At the HISS+SOC level, TiMo<sub>2</sub>AlN<sub>4</sub> (space group P3m1) shows a calculated E<sub>g</sub> of 0.00 eV.
At the SevenNet-0 (machine-learned potential) level, Nb<sub>4</sub>NiRu (space group P2/m) (remark: doubtful: it relaxed to a cell whose proportions differ from the given one's by over 8%) shows a highest Γ-point phonon frequency of the simulation cell of 201.2 1/cm.
At the DFT (r2SCAN) level, NaLuTe<sub>2</sub> (space group R-3m) shows an average volume per atom of 30.6 A^3/atom.
At the r2SCAN+SOC level, TiHfSb (space group I4mm) shows an average volume per atom of 20.0 A^3/atom.
According to DFT (r2SCAN), ε-Ag<sub>3</sub>Sn (space group Pmmn) ((001) biaxial strain, ε = +1%) has a maximum distance from Ag to its first-shell neighbors of 3.042 Å and a perpendicular strain ε<sub>⊥</sub> along the (001) normal of -1.146 %.
At the MGGAC level, ilmenite-type MnNiO<sub>3</sub> (-3% biaxial strain parallel to (0001), zero out-of-plane strain) shows a calculated E<sub>g</sub> of 2.04 eV. In experiments on MnNiO3 (rhombohedral, R-3), the band gap is 2.2 eV (nanostructure, UV-visible absorption).
According to rev-vdW-DF2, β-lithium aluminide (space group Fd-3m) ((110) biaxial strain, ε = +2.25%) has an average volume per atom of 16.7 A^3/atom.
At the hybrid DFT (HSE06) level, ε-titanium monoxide ((10-10) biaxial strain, ε = -2.4%) shows a DOS within ~0.2 eV of E<sub>F</sub> of 0.062 states/eV per atom, a strain energy of 18.93 meV per atom and an average in-plane stress (tensile positive) of -12.83 GPa.